Calculated properties

Formula  Space group  Theory  Volume [Å³ per atom]  measured
TaS2  P42/mnm  r2SCAN  20.2  TaS2 (Fmm2): volume = 35.06 Å³/atom (diffraction)